With MACE-MPA-0 (machine-learned potential), we obtain for monoclinic MgSn$_2$As$_2$ [C2/m, monoclinic] an atomic volume of 25 Å³/atom.

Calculations on tetragonal ScRu$_2$P$_2$ [I4/mmm, tetragonal] with r2SCAN-L yield an atomic volume of 15 Å³/atom.

With DFT (PBEsol), we obtain for monoclinic Ca$_2$InSbO$_6$ [C2/m, monoclinic] (-1.6% equibiaxial strain in (100)) an atomic volume of 12 Å³/atom.

Calculations on cubic MnIr$_3$ [Pm$\bar{3}$m, cubic] with DFT-LDA yield an atomic volume of 13 Å³/atom.

With HSE06 hybrid DFT, we obtain for rhombohedral In$_4$BSb$_5$ [R3m, rhombohedral] an atomic volume of 32 Å³/atom.

Calculations on BaCaZnCd [F-43m] with DFT (PBEsol) yield an atomic volume of 30 Å³/atom.

Calculations on cubic TiRh$_4$Pt [F$\bar{4}$3m, cubic] with SevenNet-l3i5 (machine-learned potential) yield an atomic volume of 15 Å³/atom.

Calculations on alpha-Sn [Fd-3m] (+3% biaxial strain in the (001) plane) with PET-MAD-S 1.6 (machine-learned potential) yield an atomic volume of 37 Å³/atom. In experiments on unstrained Sn (Fd-3m), the volume is 34.19 Å³/atom (diffraction).

With EAM (force field), we obtain for orthorhombic Al$_4$PtNi [Cmmm, orthorhombic] (remark: doubtful: it relaxed to a cell whose proportions differ from the given one's by over 8%) an atomic volume of 15 Å³/atom.

Calculations on C54 TiSi$_2$ with DFT-LDA yield an atomic volume of 14 Å³/atom. When it is measured, the volume is 14.14 Å³/atom (diffraction).

Calculations on wurtzite BeO [P63mc] with HISS yield an atomic volume of 7 Å³/atom. In the lab, it shows a volume of 6.90 Å³/atom (diffraction).

With r2SCAN+SOC, we obtain for tetragonal LaLuZrGa$_2$ [I$\bar{4}$m2, tetragonal] an atomic volume of 25 Å³/atom.

With DFT (PBEsol), we obtain for tetragonal GaB$_2$N$_2$P [I$\bar{4}$m2, tetragonal] (+1.2% equibiaxial strain in (001)) an atomic volume of 10 Å³/atom.

With B3LYP, we obtain for rhombohedral Ba$_2$OsBiO$_6$ [R$\bar{3}$, rhombohedral] (uniaxially strained by -0.75% along [1$\bar{1}$00]) (remark: not the ground state; doubtful: the cells may differ in a second way, such as a distortion that only some of them made, so their differences needn't come from the stated change) an atomic volume of 16 Å³/atom.

With MACE-MPA-0 (machine-learned potential), we obtain for C49 HfSi2 [Cmcm] (at 8 GPa) an atomic volume of 15 Å³/atom. In experiments on HfSi2 (Cmcm) at ambient pressure, the volume is 16.23 Å³/atom (diffraction).

Calculations on monoclinic InAl$_7$N$_5$AsP$_2$ [Pm, monoclinic] (uniaxially strained by -2% along [010]) with DFT (PBEsol) yield an atomic volume of 14 Å³/atom.